DFT results

Within DFT (PBEsol), orthorhombic TaSi (Immm) is found to have a volume of 16.1 Å³ per atom. Within r2SCAN meta-GGA, rhombohedral Rb2LuGaBr6 (R-3) is found to have a density of 4.103 g/cm³, a mean distance to the nearest neighbour of 2.919 Å, a lattice constant a of 8.175 Å, a lattice constant c of 18.78 Å and a mean distance from the Lu site to its 6 nearest neighbours of 2.742 Å. trigonal ZrCo2P2 (P-3m1) (+1% uniaxial strain along [11-20]) was studied in r2SCAN meta-GGA, where its lowest optical phonon at the zone centre (negative if imaginary) equals 167.9 cm⁻¹. Within r2SCAN meta-GGA, orthorhombic ScYN2 (Pmm2) is found to have a hole mass (harmonic mean over directions) of 0.370 m_e. Within PET-OMAD-S (machine-learned potential), hexagonal Ni3Sn is found to have a volume of 12.4 Å³ per atom. When Ni3Sn (P63/mmc) is measured, the volume is 12.89 Å³/atom (diffraction). tetragonal RbAlSiO4 (I-4) was studied in vdW-DF-cx, where its calculated band gap equals 4.58 eV. Within r2SCAN meta-GGA, tetragonal Ta2Pb (I4/mmm) is found to have an energy of formation of 0.29 eV per atom. hexagonal Sc2ZrO (P6_3/mmc) was studied in vdW-DF3-opt1, where its volume equals 16.8 Å³ per atom. cubic GaAl6BN8 (F-43m) was studied in revTPSS, where its mean electron mass equals 0.41 electron masses. rhombohedral AlBP2 (R3m) (+1.2% shear strain between [1-100] and [0001]) was studied in DFT (PBEsol), where its lowest optical phonon at the zone centre (negative if imaginary) equals 129.6 cm⁻¹, its mean electronic relative permittivity equals 9.948 and its long-wavelength refractive index (mean over directions) equals 3.154. Within AM05, LaRuCo2 (C2/m) is found to have a density of states within about 0.4 eV of the Fermi level of 1.151 states/eV per atom, a spin polarisation near the Fermi level of -30.95 % and a largest spin moment on one atom of 1.088 μB. Within r2SCAN meta-GGA, monoclinic Au2HgSiS3Se (Cm) is found to have a mean electron mass of 0.40 electron masses. hexagonal VMo3Ru4 (P-6m2) was studied in MACE-MPA-0 (machine-learned potential), where its bulk modulus equals 253 GPa. tetragonal Sr4MgO5 (I4/mmm) was studied in DFT (PBEsol), where its mean electron mass equals 0.57 electron masses. Within r²SCAN+SOC, rhombohedral LiCaRuGa3 (R3m) (+1.5% biaxial strain in the (0001) plane) is found to have a volume of 17.9 Å³ per atom. Cu3S2 (R32) was studied in r2SCAN meta-GGA (remark: without LO-TO splitting), where its top optical phonon equals 306 cm⁻¹. ScIrCo4 (F-43m) was studied in DFT-LDA (remark: doubtful: it includes the strain energy of another functional's geometry), where its energy of formation equals -0.19 eV per atom. Within r2SCAN meta-GGA, Sc2ZrIn (Pmmm) is found to have a calculated band gap of 0.00 eV. Within DFT (PBEsol), rhombohedral ordered Si0.375Ge0.625 (R3m) is found to have a calculated band gap of 0.32 eV. Within BEEF-vdW, monoclinic In2Ge2O7 is found to have an energy of formation of -1.65 eV per atom. Within Stillinger-Weber (force field), Zn4S3Se (Cm) is found to have a volume of 20.7 Å³ per atom. orthorhombic Ti3VCN3 (Pmm2) was studied in DFT (PBEsol), where its lowest optical phonon at the zone centre (negative if imaginary) equals 162.5 cm⁻¹, its electron-phonon coupling constant λ equals 0.789 and its electrons' mean free path at 300 K equals 2.780 nm. Within AM05, tetragonal BaIn2Sb (P4mm) is found to have a volume of 32.5 Å³ per atom. hexagonal Au2B (P6_3/mmc) was studied in HSE06 hybrid DFT, where its energy of formation equals 0.57 eV per atom. Within r2SCAN meta-GGA, AsTeF (P63mc) (remark: without LO-TO splitting) is found to have a top optical phonon of 293 cm⁻¹. Within DFT (PBEsol), hexagonal Pt3Ru3GeSi2 (P-62m) is found to have a density of states within about 0.2 eV of the Fermi level of 0.802 states/eV per atom. Within DFT (PBEsol), tetragonal ordered Sn0.125Ge0.875 (I-42m) is found to have a density of states within about 0.2 eV of the Fermi level of 0.030 states/eV per atom. Within DFT (PBEsol), CaZrPt2 (P4/mmm) is found to have a resistivity times mean free path, ρλ (along c) of 12.56 10⁻¹⁶ Ω m², a Poisson's ratio (Hill average) of 0.330, a longitudinal speed of sound in a polycrystal of 3.772 km/s, a transverse speed of sound in a polycrystal of 1.899 km/s and an elastic Debye temperature of 234.1 K. Rb2AgIrF6 (Fm-3m) was studied in DFT-LDA, where its volume equals 15.5 Å³ per atom. Au2In2Sb (P-3m1) (-3% uniaxial strain along [11-20]) was studied in DFT-LDA, where its density of states within about 0.2 eV of the Fermi level equals 0.399 states/eV per atom. cubic Ba4Zr3PbO12 (Im-3m) (+1.6% uniaxial strain along [111], other dimensions held) was studied in HSE06 hybrid DFT, where its lowest optical phonon at the zone centre (negative if imaginary) equals 56.59 cm⁻¹. Within vdW-DF2, PtNi3 (R-3m) (+1.5% shear strain between [1-100] and [0001]) is found to have a net moment of 0.56 μB per atom. Experiment gives unstrained Ni0.75Pt0.25 (alloy) a saturation moment per atom of 0.44 μB.